Crystal & Symmetry & System & Theory & Remark & Result & experimental value \\
\hline
Ga2Te2Se & Cc & - & HSE & - & heat of formation -0.51 eV per atom & - \\
GeSe & R-3m & sheet, 4 layers & DFT-LDA & - & theoretical energy band gap 0.16 eV & GeSe (Pnma): band gap = 1.26 eV (nanostructure, 4 layers, diffuse reflectance) \\
LaPdAuSn2 & P2_1/m, monoclinic & (010) surface plane, 6.9 Å film & HISS+SOC & doubtful & D(E) averaged from about 0.2 eV below to about 0.2 eV above EF 0.413 states/eV per atom & - \\
CoAg3Zn4 & P4/mmm, tetragonal & (110) surface plane, 6.0 Å film & r²SCAN & - & net spin moment 0.19 μB per atom & - \\
In3AlAs4 & I-42m, tetragonal & Te dopant on an As site, 1 in 16 & N12 & doubtful: it includes the strain energy of another functional's geometry & substitutional energy 0.61 eV & - \\
GaSb & R-3m, rhombohedral & neutral vacancy on the Sb sublattice, 28-atom cell, Ga-rich & DFT-LDA & doubtful: it includes the strain energy of another functional's geometry & E_f 2.41 eV & - \\
HfTiS2Se2 & P2/m, monoclinic & - & rev-vdW-DF2 & - & D(E) averaged from about 0.4 eV below to about 0.4 eV above EF 0.216 states/eV per atom & - \\
Y4ScSe4 & I4/m, tetragonal & (110) surface plane, 18.5 Å film & r²SCAN & - & surface energy γ 0.82 J/m² & - \\